Ga3 P1 Sb2 in Imm2, (100) facet, 8.3 Å thick by r2SCAN → calculated minimum direct band gap 1.181 eV
ordered Sn0.25Ge0.75 in C2/m, (001) facet, d_slab = 21.5 Å, hydrogen termination by PBE (remark: doubtful: it includes the strain energy of another functional's geometry) → surface energy γ relative to the bulk crystal and gas-phase H2 0.654 J/m^2
Cu in Fm-3m, (311) surface, 4.3 Å film by PBE → density of states within about 0.2 eV of the Fermi energy 0.298 states/eV per atom
Cu1 I1 Te2 in P21/c by PBEsol → a-axis length 8.605 angstrom, cell parameter along the b axis 4.910 angstrom, cell length c 12.74 angstrom, volumetric mass density 6.111 g/cm³, mean nearest-neighbour (NN) spacing 2.544 angstrom, conventional-cell β 115.9 deg; vs observed: a = 8.665, b = 4.914, c = 16.496 Å (single crystal, 293 K, single-crystal X-ray diffraction, on the paper's own axes)
ordered In0.25Ga0.75Se0.5S0.5 in P3m1, lead on the gallium site (next to 1 In and 3 Se), on 1 of 12 sublattice sites by LDA (remark: doubtful: the moment doesn't fit the electron count, so bands are partly filled on this k-mesh) → total magnetization of the cell 0.556 μB, max. atomic spin moment m_s 0.076 μB
In2TeSe in R3m, sheet, 1 layer by r2SCAN+D3(BJ) (remark: doubtful) → electron affinity χ 4.0 eV
Ga3NSb2 in I-4m2 by PBEsol → a-axis length 3.907 angstrom, cell length c 17.07 angstrom, volumetric mass density 5.949 g/cm³, mean nearest-neighbour (NN) spacing 2.348 angstrom, shortest interatomic distance 2.131 angstrom
Bi1 Sb1 Se1 Te2 in R3m by LAK (remark: doubtful: it includes the strain energy of another functional's geometry) → formation enthalpy -0.1 eV atom⁻¹
As2 O3 in P21/c by HSE06@PBE → calculated minimum direct band gap 4.612 eV; vs observed: As2 O3 (monoclinic, P21/c): band gap = 4.0 eV
Al2 In1 N6 Sc2 Y1 in P1, neutral yttrium-on-scandium antisite defect (site 2 of 2), simulation box of 36 atoms by HSE06 → calculated largest energy gap near the Fermi level 3.548 eV, calculated energy separation between the highest filled and lowest empty states 3.548 eV
Pd1 Pt1 Si1 in I-4m2, (100) facet, 4.0 Å thick by PBE → surface energy per unit area 1.3 J/m^2
SnPbSSe in P3m1, (11-20) surface, 8.1 Å film by PET-OMat-S (machine-learned potential) → surface energy per unit area 0.2 J/m^2
Nb1 Si6 Ta2 in C222, neutral silicon-on-tantalum antisite defect, simulation box of 36 atoms by r2SCAN+rVV10 → density of states within about 0.4 eV of the Fermi energy 0.303 states/eV per atom
gamma′-NbCo3, (111) facet, 8.3 Å thick by PBEsol → mean nearest-neighbour (NN) spacing 2.472 angstrom, film thickness measured between the outermost atomic centers 6.138 angstrom, shortest interatomic distance 2.456 angstrom
HfCoNiSi2 in I-4m2, (100) surface, 5.6 Å film by PBE → mean nearest-neighbour (NN) spacing 2.336 angstrom, film thickness measured between the outermost atomic centers 4.189 angstrom, shortest interatomic distance 2.192 angstrom
Ca1 Li1 P1 in P31m, magnesium on the lithium site, on 1 of 9 sublattice sites by r2SCAN → a-axis length 6.992 angstrom, cell length c 4.158 angstrom, ⟨d_NN⟩ (dopant site, 12-fold coordination) 3.018 angstrom, ΔV_atom/V_atom 0.521 %
ordered TiSnS3.5Se0.5 in Cm, sheet, 2L by PBE+D3(BJ) → density of states within about 0.2 eV of the Fermi energy 0.163 states/eV per atom
Bi2 Te3 in R-3m, sheet, 2L by r2SCAN+D3(BJ) → VBM depth below vacuum 5.1 eV; vs observed: Bi2 Te3 (R-3m): ionisation energy = 5.3 eV (photoemission threshold)
F9 Lu1 Sc2 in Cmmm, neutral fluorine-site vacancy (site 3 of 4), simulation box of 24 atoms by PBEsol → total magnetization of the cell 1 μB, max. atomic spin moment m_s 0.126 μB
Mo6InAs in Pm-3, neutral H interstitial, 32-atom cell, from the pure elements by PBE → ΔE_f 0.6 eV
Ni8CO in P4/mmm, neutral O vacancy, 40-atom cell by PBEsol → mean outward NN displacement Δr around the defect -0.133 angstrom, maximum host-atom displacement Δr_max 0.140 angstrom
Si1 Ti1 in Cmmm by PBE → density of states within about 0.2 eV of the Fermi energy 0.534 states/eV per atom
β-Si3N4 in P63/m, (0001) surface, 4.4 Å film by PBEsol+D3 → electron affinity χ 4.7 eV; vs observed: Si3N4 (amorphous): electron affinity = 2.1 eV
Sc4HfZrO10 in Amm2 by HSE06 → calculated bandgap energy 6.3 eV
TlGaGe2Te2 in R3m, sheet, 2 layers by PET-MAD-S 1.6+D3(BJ) (machine-learned potential) → energy of cleavage 0.3 J/m^2
Sb2 Sn1 Te4, bismuth on the tin site in a sheet, +1% in-plane biaxial strain, 1 in 4 substituted by PBEsol (remark: doubtful) → total magnetization of the cell 0.463 μB, max. atomic spin moment m_s 0.035 μB
Si2 Zr1 in Cmcm, (001) facet, 5.5 Å thick by PBE → mean nearest-neighbour (NN) spacing 2.543 angstrom, film thickness measured between the outermost atomic centers 3.860 angstrom, shortest interatomic distance 2.372 angstrom
Ag4In7Bi in Amm2 by PW91 → formation enthalpy 0.0 eV atom⁻¹
BaSr2Sn3O9 in P-3m1 by rigid-ion Morse (force field) → polycrystalline shear modulus in the Voigt-Reuss-Hill approximation 92.13 GPa, Hill Young's modulus E_H 230.6 GPa, maximum zone-centre vibrational frequency of the computational cell 828.9 cm^-1
Hf1 O6 Sn1 Zn2 in P21/c, (010) facet, 10.7 Å thick by MACE-MPA-0 (machine-learned potential) → surface energy per unit area 1.0 J/m^2
As2 Ba3 La1 in C2/m, silver on the arsenic site, on 1 of 10 sublattice sites by PBEsol → density of states within about 0.4 eV of the Fermi energy 0.905 states/eV per atom
AuCu3-type LaPd3, (111) facet, 4.8 Å thick by PBEsol → surface energy per unit area 1.2 J/m^2